AsSe₂ [No. 4]
functional: r2SCAN+rVV10
volume per atom: 25.6 A^3/atom

TbNiSi [No. 62]
functional: r²SCAN
volume per atom: 17.0 A^3/atom

MgCrVO₄ [No. 74]
functional: r2SCAN+U
volume per atom: 10.5 A^3/atom

zinc blende InN
functional: r2SCAN+rVV10
volume per atom: 15.5 A^3/atom
lab value: InN (P63mc): volume = 15.39 Å³/atom (diffraction)

LaRhGe2 [Cmcm]
functional: r²SCAN
volume per atom: 20.7 A^3/atom

SiPN3 [Pmn21]
functional: r²SCAN
volume per atom: 11.1 A^3/atom

CaSbO₂I [No. 63]
functional: r2SCAN+rVV10
volume per atom: 20.1 A^3/atom

In₂SiTe [No. 122]
functional: r2SCAN+rVV10
volume per atom: 31.5 A^3/atom

IrGe [No. 62]
functional: r²SCAN
volume per atom: 15.7 A^3/atom
lab value: volume = 15.37 Å³/atom (diffraction)

Hf₂AlSi₂ [No. 71]
functional: r²SCAN
volume per atom: 16.6 A^3/atom

cubic K₂TeCl₆
functional: r2SCAN+rVV10
volume per atom: 28.1 A^3/atom
lab value: volume = 28.96 Å³/atom (diffraction)

BaN₂ [No. 15]
functional: r²SCAN
volume per atom: 18.6 A^3/atom
lab value: volume = 18.39 Å³/atom (295 K, diffraction)

Ba4Ti3O10 [I4/mmm]
functional: r2SCAN+rVV10
volume per atom: 13.7 A^3/atom

wurtzite CdSe [No. 186]
functional: HSE06+D3
volume per atom: 27.7 A^3/atom
lab value: volume = 28.05 Å³/atom (diffraction)

Zn4MnS5 [P3m1]
functional: r²SCAN
volume per atom: 19.9 A^3/atom

RbNaZn₃O₄ [No. 8]
functional: r²SCAN
volume per atom: 13.7 A^3/atom